FeCo$_{6}$Ga$_{3}$ [P2$_{1}$/m, monoclinic]; r2SCAN meta-GGA; elongation of the Wulff polyhedron: 1.004; equilibrium crystal shape (ECS) flatness: 1.03; weighted surface energy of the Wulff shape: 1.99 J m⁻²; nanoparticle formation energy (size 5 nm): 0.037 eV/atom; degree of sphericity of the equilibrium crystal habit: 0.93
Lu$_{2}$O$_{2}$(O$_{2}$) [C2/m, monoclinic]; r²SCAN+U ΔSCF, scaled to measurement; estimated lowest 4f→5d absorption energy of Ce³⁺: 2.93 eV
Hf$_{4}$Al$_{3}$ [P6/mmm, hexagonal]; r2SCAN meta-GGA; E$_{form}$: -0.45 eV/atom
Ca$_{3}$PI$_{3}$ [I4$_{1}$32, cubic]; an estimate of Ce³⁺'s light (r²SCAN+U ΔSCF and a learned potential's force constants); estimated ΔE$_{Stokes}$(Ce³⁺): 0.17 eV; est. emission FWHM per band (Ce³⁺ doublet, 300 K): 160 meV
ScHf$_{2}$Sb [Cmcm, orthorhombic], (010) slab; r2SCAN meta-GGA; r2SCAN E$_{ads}$(H$_{2}$O, molecular): -0.91 eV
NaSrYWO$_{6}$ [P2$_{1}$, monoclinic], (001) slab; r2SCAN meta-GGA; ionization energy: 5.40 eV
Sr$_{3}$Y$_{2}$Ge$_{3}$O$_{12}$ [Ia$\bar{3}$d, cubic]; HSE06 hybrid DFT; computed direct gap E$_{g}$^dir: 5.05 eV; computed band gap including spin-orbit coupling: 5.05 eV
Y$_{2}$MgNi$_{2}$ [P4/mbm, tetragonal]; the learned potential PET-OMATPES (at r²SCAN's structures); ML-potential formation energy E$_{form}$: -0.330 eV/atom; signed distance above the hull of other stoichiometries by a machine-learned interatomic potential: -1 meV atom⁻¹; ML-potential pressure P at the DFT lattice parameters: 0.0 GPa
ZnBe2Se3 [Cc]; r2SCAN meta-GGA; average volume per atom: 18.9 A^3/atom
Li8BiSb2 [Immm]; r²SCAN+rVV10; bulk modulus K: 31 GPa
Li24FeNb7O32 [R3m]; r2SCAN meta-GGA (remark: the magnetic order is undecided); magnetic moment: 0.05 μ_B/atom
Hf5N2 [C2/c], (510) surface; r2SCAN meta-GGA; r2SCAN E$_{ads}$(H$_{2}$O, molecular): -1.00 eV
Mo16FeNi31 [Fmm2]; DFT (PBEsol); E$_{form}$: -0.10 eV/atom
BaMg$_{3}$Sn$_{9}$ [C2/m, monoclinic]; r2SCAN meta-GGA; magnetic moment: 0.00 μ_B/atom
LiSr2Zn [Amm2], compare: mixture; DFT (PBEsol); GGA-PBEsol atomic volume: 32.90 A^3/atom; energy of formation ΔE$_{f}$ (GGA-PBEsol): -0.058 eV/atom
η-Hf$_{4}$Zn$_{2}$N; r²SCAN+rVV10; magnetic moment: 0.00 μ_B/atom
Fe$_{13}$Si$_{3}$ [Pm$\bar{3}$m, cubic]; r2SCAN meta-GGA; shear modulus μ: 47 GPa; E-modulus: 130 GPa
rock-salt ZrC [Fm$\bar{3}$m, cubic], (100) slab, slab: large; BEEF-vdW, on RPBE's structures; O adsorption energy (BEEF-vdW): -0.34 eV; E$_{ads}$ of OH (BEEF-vdW): -0.09 eV; oxygen adsorption energy minus OH adsorption energy calculated with the BEEF-vdW functional: -0.25 eV
Mg15CdTe8S8 [C2], (201) surface; r2SCAN meta-GGA; specific surface energy: 0.48 J m⁻²
Ti$_{4}$Cd$_{2}$N [Fd$\bar{3}$m, cubic], (210) slab; r²SCAN+rVV10; specific surface energy: 1.66 J m⁻²
MnNiAs [P$\bar{6}$2m, hexagonal], (11$\bar{2}$1) slab; r2SCAN meta-GGA; specific surface energy: 0.99 J m⁻²
CeIr$_{2}$ [Fd$\bar{3}$m, cubic], (311) slab; r2SCAN meta-GGA; workfunction: 3.43 eV
Y$_{3}$IrO [Cmcm, orthorhombic], F$_\text{i}$ center; r2SCAN meta-GGA; F–host binding energy for a single guest atom: 5.11 eV; effective volume of one added fluorine atom: 8.5 Å^3; net cell magnetic moment change ΔM for one added F atom: 0.00 μB
scheelite-type ScVO4 [I41/a], Cu on Sc's site; the study of a defect (r²SCAN, against HSE06's band edges); ΔH$_{f}$ of the defect at E$_{F}$ = E$_{VBM}$ + E$_{g}$/2 in its most favorable growth limit: 1.76 eV
Ca$_{3}$SbBO$_{3}$ [P6$_{3}$/mmc, hexagonal], ion: Cu, by: interstitial, directions: 1; a search for hops corrected in HSE06 (with a learned potential, which alone relaxed some or all structures); HSE06 diffusion barrier for interstitial copper along the most favourable path: 0.33 eV
CrTi2O6 [P-31m], (10-12) surface; r²SCAN+U+rVV10; specific surface energy: 0.77 J m⁻²
Ba$_{12}$PtAu$_{6}$ [R$\bar{3}$, rhombohedral]; r²SCAN+rVV10; γ (most stable face and termination): 0.36 J m⁻²; WF of the most easily formed facet in its most stable termination: 2.35 eV
alpha-Y$_{2}$Si$_{2}$O$_{7}$, (010) slab; r2SCAN meta-GGA; specific surface energy: 0.97 J m⁻²
Na$_{2}$Si$_{2}$O$_{5}$ [Pbcn, orthorhombic]; r2SCAN meta-GGA; E$_{form}$: -2.72 eV/atom; vs experiment: formation enthalpy -589.22 kcal/mol (α, 298 K, form stable above 951 K)
monoclinic Co4Al13 [C2/m], interstitial H; r2SCAN meta-GGA; H–host binding energy for a single guest atom: -0.44 eV; effective volume of one added hydrogen atom: 1.4 Å^3; net cell magnetic moment change ΔM for one added H atom: 0.00 μB
BaPd(SeO3)2 [C2/c]; r2SCAN meta-GGA; magnetic moment: 0.00 μ_B/atom
Ba2CaTeO6 [Fm-3m]; r²SCAN+U, scaled to measurement; E$_{em}$(Mn²⁺) from r²SCAN+U: 2.34 eV